DFT results

Q: What does PBEsol give for Ca2Ge (P63/mmc)?
A: The cell length a is 5.074 Å, the lattice parameter c is 6.928 Å, the D_calc is 3.285 g/cc, the average nearest-neighbor distance ⟨d_NN⟩ is 3.087 Å, the shortest center-to-vertex distance in the Ca coordination polyhedron is 2.929 Å and the maximum distance from Ca to its first-shell neighbors is 3.464 Å.

Task: estimate the r2SCAN result for Ti2ZrPb3O9 (Pmm2) ((010) in-plane biaxial strain of +3%, no out-of-plane cell relaxation) (remark: doubtful).
Answer: effective mass of electrons 1.34 mₑ

Task: estimate the PBEsol result for Cd4MgSe5 (I-4m2) (+1% axial strain in the [110] direction).
Answer: strain energy 0.187 meV atom⁻¹ and tension-positive uniaxial stress 0.258 GPa

Q: What does PBE give for lithium niobate-type FeTiO3 (+0.8% axial strain in the [0001] direction) (remark: doubtful: the gap is so narrow that the bands may be crossed or inverted)?
A: The calculated lowest direct bandgap is 0.190 eV.

Q: What does PBEsol give for SnPbP2 (R3m)?
A: The m_h* (harmonic average over directions) is 0.399 mₑ.

Q: What does PET-OMat-S (machine-learned potential) give for Ta2Ru3Ni3 (Pmmm)?
A: The G_VRH is 112.7 GPa, the modulus of elasticity (Hill average) is 292.2 GPa, the Poisson's ratio ν_H in the Hill approximation is 0.296, the longitudinal sound velocity v_l (polycrystalline) is 5.502 km/s, the shear sound speed (polycrystalline) is 2.961 km/s and the θ_D from elastic constants is 412.6 K.

Task: estimate the PET-MAD-S 1.6 (machine-learned potential) result for In3NPSb (P3m1).
Answer: volume 24.6 Å³ per atom

Task: estimate the PBE result for strontiofluorite (SrF2) ((110) in-plane biaxial strain of +1%, no out-of-plane cell relaxation).
Answer: lowest optical phonon frequency at Γ (imaginary shown as negative) 180.8 cm^-1 and mean clamped-ion dielectric constant 2.201
Experimentally, SrF2 (Fm-3m) has an electronic permittivity of 2.07 (on a single crystal).

Task: estimate the PBEsol result for ScGaN2 (R-3m) (+1.5% uniaxial strain along [0001], other dimensions held).
Answer: effective mass of electrons 0.50 mₑ

Task: estimate the HSE06@PBE result for W2ZnMgO8 (P2).
Answer: calculated E_gap 4.88 eV

Q: What does SCAN give for VHfO4 (Pc) (under biaxial strain of -3% in the (001) plane)?
A: The magnetic moment per atom is 0.17 μB/atom.

Task: estimate the r2SCAN result for SnIn3Cu4 (Pmm2) (-2.4% axial strain in the [001] direction) (remark: doubtful).
Answer: strain energy 3.249 meV atom⁻¹

Task: estimate the LDA result for SnZnO2 (P4mm).
Answer: calculated lowest direct bandgap 1.781 eV

Q: What does PBEsol give for D023 ZrAl3 (I4/mmm) (remark: doubtful: it includes the strain energy of another functional's geometry)?
A: The ΔE_f is -0.51 eV per atom.
In the lab, it shows a formation enthalpy of -206.4 kJ/mol (D023 tetragonal (tI16), 298 K, solution calorimetry in liquid Al).

Q: What does PBE give for ScInO3 (R3c)?
A: The compression modulus is 161 GPa.

Task: estimate the PET-MAD-S 1.6 (machine-learned potential) result for AlGaN2 (P3m1).
Answer: compression modulus 195 GPa